r2SCAN0 run on Cd3BeTe4 [I-42m] finished: calculated minimum direct energy gap = 2.96 eV, calculated electronic band gap Eg with SOC included = 2.66 eV, mass density = 5.71 g/cm3, decomposition energy ΔEd (compound minus competing phases) = 23 meV atom⁻¹
HSE06+D3 run on Bi4Te3S3 [R3m] finished: calculated minimum direct energy gap = 0.56 eV, mass density = 7.72 g/cm3, decomposition energy ΔEd (compound minus competing phases) = 15 meV atom⁻¹; vs lab value: Bi2Te1.5S1.5 (alloy, R-3m): band gap 0.2 eV (ARPES at 10-80 K)
r2SCAN+U run on CaLaFeMoO6 [Pc] finished: calculated minimum direct energy gap = 1.06 eV, calculated electronic band gap Eg with SOC included = 0.96 eV
r2SCAN+rVV10 run on OsAsP [P2/m] finished: calculated minimum direct energy gap = 1.08 eV
DFT-HSE06 run on Hg2CdSe3 [Imm2] finished: calculated minimum direct energy gap = 0.33 eV, calculated electronic band gap Eg with SOC included = 0.21 eV, mass density = 7.09 g/cm3, decomposition energy ΔEd (compound minus competing phases) = 3 meV atom⁻¹
DFT-HSE06 run on rock-salt MgSe finished: calculated minimum direct energy gap = 3.59 eV; vs lab value: MgSe (zinc blende, F-43m): band gap 4.05 eV (300 K)
HSEsol run on Zn4TeS3 [Pmn21] finished: calculated minimum direct energy gap = 2.81 eV, calculated electronic band gap Eg with SOC included = 2.71 eV, mass density = 4.74 g/cm3, decomposition energy ΔEd (compound minus competing phases) = 34 meV atom⁻¹
DFT-HSE06 run on LiSrN [P42/mmc] finished: calculated minimum direct energy gap = 1.76 eV